{"formula": "FeTeS", "sg": "Pmn21", "case": "(100) surface, 7.2 Å film", "xc": "revTPSS", "remark": "doubtful: it includes the strain energy of another functional's geometry", "surface energy [J/m²]": 1.19}
{"formula": "Hf3Si2", "sg": "P4/mbm", "xc": "r2SCAN", "lattice constant a [Å]": 6.993, "lattice constant c [Å]": 3.659, "experimental value": "a = 6.982 Å (powder, Debye-Scherrer X-ray diffraction)"}
{"formula": "Zn2SeTe", "sg": "P3m1", "case": "(11-20) surface, 6.3 Å film", "xc": "r2SCAN", "surface energy [J/m²]": 0.30}
{"formula": "WTi3C4", "sg": "R-3m", "case": "neutral W on the Ti site (WTi) (site 2 of 2), 32-atom cell, from the pure elements", "xc": "PBE", "defect formation energy [eV]": 1.24}
{"formula": "Li2F", "sg": "P-3m1", "case": "(11-20) surface, 5.8 Å film", "xc": "PBE", "work function [eV]": 2.54}
{"formula": "Mg2SnBr6", "sg": "C2/m", "case": "sheet, 1 layer", "xc": "HSE06@PBE", "electron affinity [eV]": 3.15}
{"formula": "Au2Cu", "sg": "P-3m1", "case": "Ni substituting for Cu, 1 in 9", "xc": "PBE", "lattice constant a [Å]": 2.896, "lattice constant c [Å]": 6.688, "mean distance from the doped site to its 12 nearest neighbours [Å]": 2.770, "change in volume per atom [%]": -0.338}
{"formula": "MoP", "sg": "P63/mmc", "case": "(10-10) surface, 11.1 Å film", "xc": "LDA", "work function [eV]": 5.00}
{"formula": "Zn6P3BrCl2", "sg": "P31m", "xc": "PBEsol+D3(BJ)", "remark": "doubtful: the cell and its end members may not have kept one structure", "energy of mixing from Zn2PBr and Zn2PCl in the P3m1 structure [meV/atom]": 0.303}
{"formula": "Y3AlF12", "sg": "Im-3m", "xc": "PBE", "calculated band gap [eV]": 6.71}
{"formula": "Ce2YO3", "sg": "P-3m1", "case": "Gd substituting for Y, 1 in 4", "xc": "PBEsol", "net spin moment of the cell [μB]": 6.779, "largest spin moment on one atom [μB]": 6.730}
{"formula": "α-pentatantalum trisilicide", "sg": "I4/mcm", "case": "Ge substitutional on Si (GeSi) (9-fold site), 16.7% Ge", "xc": "PBE", "density of states within about 0.4 eV of the Fermi level [states/eV per atom]": 0.378}